Simulation summary

Crystal & Symmetry & System & Method & Remark & Result & experiment \\
\hline
wurtzite cadmium selenide & P6$_{3}$mc & - & Stillinger-Weber (force field) & - & second-order elastic constant C$_{44}$ 28.93 GPa; VRH Poisson's ratio 0.255; aggregate compressional wave velocity V$_{P}$ 4.073 km/s; v$_{t}$ (polycrystal) 2.335 km/s; Debye temperature (elastic) 255.3 K & C44 13.15 GPa (single crystal, 298 K), Poisson's ratio 0.37, longitudinal speed of sound 3.86 km/s (single crystal, 300 K, piezoelectrically active mode), transverse speed of sound 1.59 km/s, Debye temperature 180 K \\
intermetallic FeCoPt$_{2}$Ni$_{3}$ & P2/m & - & PBEsol & - & mean atomic volume 12.2 Å³/atom & - \\
vanadium telluride (VTe$_{4}$) & - & Sn$_{\mathrm{V}}$ center in a sheet, 1 out of 4 & r²SCAN & - & WF 5.23 eV & - \\
BaIr2As2 & I4/mmm & (100) surface, 8.1 Å film & optB88-vdW & doubtful: it includes the strain energy of another functional's geometry & surface energy γ 1.07 J/m² & - \\
lead cadmium zinc selenide (PbCdZn$_{2}$Se$_{4}$) & I-4 & - & MACE-MPA-0+D3(BJ) (machine-learned potential) & - & softest optical mode frequency at q = 0 (negative if unstable) 27.86 cm⁻¹ & - \\
cobalt nickel germanide (CoNiGe) & Pmc2$_{1}$ & (100) slab, 9.4 Å thick film & HISS & doubtful & WF 4.78 eV & - \\
intermetallic LaNiCuGa & R3m & - & PBEsol & - & Debye temperature (elastic) 269.3 K & - \\
hafnium aluminum arsenide (Hf$_{6}$AlAs$_{2}$) & P-62m & (10-10) slab, 12.5 Å thick film & TM & - & WF 3.75 eV & - \\
ordered GaP$_{0.5}$Sb$_{0.5}$ & Cm & (010) slab, 6.1 Å thick film & HSE06 & - & surface energy γ 0.63 J/m² & - \\
CrMnSe4 & P2/m & - & HSE06 & - & DOS near E$_{F}$ (about ±0.2 eV) 0.245 states/eV per atom; spin polarization ratio near the Fermi energy 39.35 %; largest local magnetic moment (spin contribution) 3.687 μB & - \\
barium bismuth sulfide (Ba$_{4}$Bi$_{2}$S) & C2/m & (001) slab, 8.4 Å thick film & PBEsol & - & E$_{vac}$ − E$_{VBM}$ 2.93 eV & - \\
B1 barium oxide & - & - & r²SCAN & - & calculated largest energy gap near the Fermi level 2.383 eV; calculated occupied-unoccupied gap 2.383 eV & band gap 3.95 eV \\
A15 Ti3Ir & Pm-3n & Zn substituting for Ti, 4.17% Zn & HSE06 & - & DOS near E$_{F}$ (about ±0.4 eV) 0.817 states/eV per atom & - \\
MgCN2 & R-3m & Sb substituting for C, 1 in 8 & HSE06 & - & calculated largest energy gap near the Fermi level 1.348 eV; calculated occupied-unoccupied gap 1.348 eV; net μ$_{spin}$ per cell 1 μB; largest local magnetic moment (spin contribution) 0.228 μB & - \\
SnCuAg$_{2}$Se$_{4}$ & I$\bar{4}$2m, tetragonal & (100) face, d$_{slab}$ = 11.4 Å & HSE06 & doubtful: it includes the strain energy of another functional's geometry & surface energy γ 0.45 J/m² & - \\
Al2SbBi & I-42d & - & r²SCAN & - & ΔH$_{f}$ -0.14 eV/atom & - \\
gold silver telluride (Au$_{2}$AgTe$_{4}$) & C2/c & V$_{\mathrm{Ag}}^{0}$ center, calculated in a cell of 28 atoms & PBEsol & - & DOS near E$_{F}$ (about ±0.4 eV) 0.452 states/eV per atom & - \\
CsMg2Cd2As3 & Pmmm & In substituting for Cd, 1 in 8 & r²SCAN & doubtful & ΔE$_{sub}$ 0.69 eV & - \\
Sc$_{4}$AsBi$_{3}$ & Cmmm & V$_{\mathrm{Bi}}^{0}$ center (site 1 of 2), 32-atom supercell, referenced to the pure elements & HSE06 & doubtful: it includes the strain energy of another functional's geometry & energy of formation 2.70 eV & - \\
intermetallic Co$_{2}$Ni$_{4}$Cu$_{3}$Pt & C2 & - & EAM (force field) & - & mean atomic volume 11.4 Å³/atom & - \\
intermetallic Mg$_{3}$Lu$_{4}$Co$_{2}$ & P2/m & - & OFR2 & doubtful: it includes the strain energy of another functional's geometry & ΔH$_{f}$ -0.14 eV/atom & - \\
calcium bismuth fluoride (Ca$_{2}$BiF) & P2$_{1}$/c & (110) slab, 10.6 Å thick film & HSE06 & - & calculated lowest direct bandgap 1.315 eV & - \\
ordered Hg$_{0.5}$Zn$_{0.5}$Te & P1 & V$_{\mathrm{Hg}}^{0}$ center (site 2 of 3), 24-atom supercell, referenced to the pure elements & r²SCAN & - & energy of formation 1.55 eV & - \\
intermetallic HfNbMn$_{2}$ & P4/mmm & (110) slab, 6.5 Å thick film & MACE-MPA-0 (machine-learned potential) & - & surface energy γ 2.00 J/m² & - \\